Simulation summary

With PBE, we obtain for GeSiO4(010) surface in P2_12_12, No. 18 (9.4 Å thick film) a calculated band gap E_g of 3.0 eV.
Calculations on Cd3S2Se in P3m1, No. 156 with HSE06 yield a calculated band gap E_g of 1.7 eV.
When bulk CdTe (zincblende, F-43m) is measured, the band gap is 1.56 eV (300 K). Calculations on the (110) surface of zinc-blende CdTe in F-43m (14.0 Å film) with HSE06@PBE yield a calculated band gap E_g of 1.8 eV.
Calculations on Ga3AlIn2N6(10-10) surface in P31m, No. 157 (4.9 Å thick film) with HSE06@PBE yield a calculated band gap E_g of 1.9 eV.
Calculations on CsKF2(110) surface in P4/mmm, No. 123 (5.8 Å thick film) with HSE06@PBE yield a calculated band gap E_g of 6.2 eV.
Calculations on In2GaAs3(11-20) surface in P3m1, No. 156 (8.5 Å thick film) with LDA yield a calculated band gap E_g of 0.9 eV.
With PBE, we obtain for VMnAlB2 in Amm2, No. 38 a calculated band gap E_g of 0.0 eV.
Calculations on PbGeSi4N8 in Pm, No. 6 with PBEsol yield a calculated band gap E_g of 1.5 eV.
In experiments on bulk AlN (zinc blende, F-43m), the band gap is 5.34 eV (indirect). Calculations on 3C-aluminium nitride(110) surface (13.9 Å thick film) with HSE06 yield a calculated band gap E_g of 4.0 eV.
Calculations on Sb2AsClBr2 in Pmn2_1, No. 31 with HSE06@PBE (remark: doubtful: the cell's symmetry or starting geometry may have kept it from a lower structure) yield a calculated band gap E_g of 0.5 eV.
Experiment gives SiO2 (P3121) a band gap of 8.9 eV (α-quartz). Calculations on α-quartz silicon dioxide with HSE06@PBE yield a calculated band gap E_g of 7.7 eV.
When LaCl3 (P63/m) is measured, the optical gap is 6.53 eV (10 K, luminescence excitation spectrum). Calculations on hexagonal lanthanum(III) chloride with HSE06 yield a calculated band gap E_g of 5.8 eV.
Experimentally, GeBi2Te4 (R-3m) has a band gap of 0.18 eV. With r2SCAN+rVV10, we obtain for GeBi2Te4 in R3m, No. 160 a calculated band gap E_g of 0.4 eV.
Calculations on Ga5AlN6 in P31m, No. 157 with PBE yield a calculated band gap E_g of 2.1 eV.
Experiment gives bulk ZnSe (cubic, F-43m) a band gap of 2.67 eV (300 K). With HSE06@PBE, we obtain for zinc-blende ZnSe(110) surface in F-43m, No. 216 (10.1 Å thick film) a calculated band gap E_g of 2.7 eV.
Calculations on CeNi2SiGe(100) surface in I4mm, No. 107 (6.1 Å thick film) with r2SCAN yield a calculated band gap E_g of 0.0 eV.
Calculations on SiGe3N4O2 in P1 with HSE06@PBE yield a calculated band gap E_g of 4.9 eV.
In the lab, Si0.5Ge0.5 (alloy, amorphous) shows an optical gap of 1.45 eV (film, hydrogenated a-Si,Ge:H, about 50 at.% Ge, glow discharge, Tauc plot). Calculations on zinc-blende SiGe with PBEsol yield a calculated band gap E_g of 0.5 eV.
In the lab, WMoS2Se2 (alloy, P63/mmc) shows an optical gap of 1.74 eV (nanostructure, UV-Vis absorbance). With TPSS, we obtain for a 2D form of WMoS2Se2 in Cm, No. 8 (2-layer stack) a calculated band gap E_g of 1.2 eV.
With LDA, we obtain for HfZrPdPtSi2 in Pmc2_1, No. 26 a calculated band gap E_g of 0.0 eV.
Calculations on CsRbClI(11-20) surface in R3m, No. 160 (7.7 Å thick film) with PBEsol yield a calculated band gap E_g of 3.4 eV.
With SCAN, we obtain for the (100) surface of YScN2 in P4/nmm (10.1 Å film) a calculated band gap E_g of 0.9 eV.
With r2SCAN+rVV10, we obtain for TiSSe in R3m, No. 160 a calculated band gap E_g of 0.0 eV.
Calculations on HfNbAlC(10-10) surface in P-3m1, No. 164 (13.9 Å thick film) with PBE yield a calculated band gap E_g of 0.0 eV.